r2SCAN0 run on C14H18Br2At2N2 in P-1, No. 2, pressurized to 1.5 GPa finished: calculated direct band gap = 4.092 eV
LDA run on ZrAg3 in Pm-3m, No. 221 finished: V/N = 18 Å³/atom
HSE06+D3 run on ZrP2O6H2 in P-3m1 finished: lattice parameter along the a axis = 5.443 angstrom, ρ = 2.946 g/cm³, ⟨d_NN⟩ = 1.520 angstrom, shortest bond length from P to its first coordination sphere = 1.391 angstrom, longest P–neighbour distance in the first coordination sphere = 1.515 angstrom [lab value: a = 5.418, c = 5.579 Å (diffraction)]
PBEsol+DMFT run on FeCoB2 in P21/m, P21/m order with 60% unlike pairs finished: maximum PM-phase persistent d-shell moment = 0.547 μ_B, maximum equal-time d-shell moment = 1.749 μ_B, m*/m_band = 1.817
PBEsol run on Cs4RbAuO2Se in P4/mmm, No. 123 finished: enthalpy of formation = -1.1 eV atom⁻¹
PBEsol run on LaAu2Li2 in I4/mmm, No. 139 finished: V/N = 21 Å³/atom
PBEsol run on FeZn5 in Cmmm, on the lattice of FeNi5 finished: magnetic moment per atom = 0.2 μ_B/atom
PBEsol run on PtPd2Zn6 in C2/m, -0.75% biaxial strain in the (001) plane finished: calculated band gap = 0.0 eV
HSE12 run on In5MnPt6 in Immm, No. 71 finished: magnetic moment per atom = 0.4 μ_B/atom
HSE06 run on CaBiSe2Br in C2/m, No. 12 finished: calculated band gap = 2.3 eV
rVV10 run on C6H16B2Cl4N2 in P-1, No. 2, +4.5% equibiaxial strain in (001) finished: m_e* = 1.13 mₑ
r2SCAN run on Ti2Co4CuRh in P4/mmm, No. 123 (remark: doubtful) finished: V/N = 12 Å³/atom
PBEsol run on NaTlIn2Cl4 in P2/m, No. 10 finished: Hill-averaged shear modulus G_H = 7.41 GPa, Hill Young's modulus E_H = 20.10 GPa, Poisson's ratio (Hill) = 0.356, aggregate compressional wave velocity V_P = 2.783 km/s, v_t (polycrystal) = 1.316 km/s
HSEsol run on hexagonal WC in P-6m2, No. 187, [1-100] axis strained by +2.4%, remaining dimensions unchanged finished: calculated band gap = 0.0 eV [lab value: unstrained WC (P-6m2): band gap = 0 eV (a metal, no gap)]
r2SCAN+D3(BJ) run on TaSeS in R3m, No. 160, ordered R3m structure with 40% unlike-atom pairs finished: V/N = 21 Å³/atom
r2SCAN run on InGa5P2Sb4 in P3m1, No. 156, -0.75% equibiaxial strain in (0001) finished: lattice parameter along the a axis = 4.181 angstrom, length of lattice vector c = 21.05 angstrom, ρ = 5.276 g/cm³, ⟨d_NN⟩ = 2.532 angstrom, shortest bond length from P to its first coordination sphere = 2.370 angstrom, longest P–neighbour distance in the first coordination sphere = 2.512 angstrom